We ran r2SCAN on RuTh3 (C2/m) and found that its atomic volume is 28 A^3/atom. We ran r2SCAN on PbSc2Li (I4/mmm) and found that its atomic volume is 22 A^3/atom. When PdGeSe (P2_13) is calculated with r2SCAN+rVV10, the atomic volume is 18 A^3/atom. We ran HSE06 on ScCN2F (C2/c) and found that its atomic volume is 14 A^3/atom. When BeCrP4 (P2/m) is calculated with r2SCAN, the atomic volume is 14 A^3/atom. When AuMgAc2O6 (C2/m) is calculated with r2SCAN, the atomic volume is 14 A^3/atom. We ran PBEsol on AuPtSc2 (P4/mmm) and found that its atomic volume is 18 A^3/atom. When PdTiGe (P-62m) is calculated with r2SCAN, the atomic volume is 16 A^3/atom. In the lab, PdTiGe (P-62m) shows a volume of 15.52 Å³/atom (293 K, diffraction). When InNa5O4 (Pmmn) is calculated with r2SCAN, the atomic volume is 15 A^3/atom. When Cs4TeS5 (P1) is calculated with r2SCAN+rVV10, the atomic volume is 35 A^3/atom. When AuCu3-type In3Sc (Pm-3m) is calculated with r2SCAN, the atomic volume is 23 A^3/atom. In the lab, In3Sc (Pm-3m) shows a volume of 22.18 Å³/atom (diffraction). We ran r2SCAN on HfOS (R-3m) and found that its atomic volume is 17 A^3/atom. We ran r2SCAN+rVV10 on GaYC (Cmcm) and found that its atomic volume is 16 A^3/atom. We ran HSE06 on Hf2O5CF2 (Amm2) and found that its atomic volume is 17 A^3/atom. When GaPd3 (I4/mcm) is calculated with r2SCAN, the atomic volume is 15 A^3/atom. We ran r2SCAN on AlLuCO (P-3m1) and found that its atomic volume is 13 A^3/atom. We ran r2SCAN+rVV10 on SbSBr (Pnma) and found that its atomic volume is 27 A^3/atom. In the lab, it shows a volume of 26.01 Å³/atom (diffraction). We ran HSE06+D3 on HIO3 (P2_12_12_1) and found that its atomic volume is 13 A^3/atom. Measurements on it find a volume of 12.63 Å³/atom (diffraction). We ran r2SCAN+rVV10 on HfIn2F6 (P-3m1) and found that its atomic volume is 17 A^3/atom. We ran r2SCAN on GaLiCl4 (I-4) and found that its atomic volume is 27 A^3/atom. When Zr2PTe2 (R-3m) is calculated with r2SCAN+rVV10, the atomic volume is 25 A^3/atom. When RaPdH2 (P4/mmm) is calculated with r2SCAN+rVV10, the atomic volume is 16 A^3/atom. We ran r2SCAN on AgCsO (I4/mmm) and found that its atomic volume is 27 A^3/atom. Experimentally, it has a volume of 26.96 Å³/atom (diffraction). When InKBr2 (Cmcm) is calculated with optB86b-vdW, the atomic volume is 34 A^3/atom.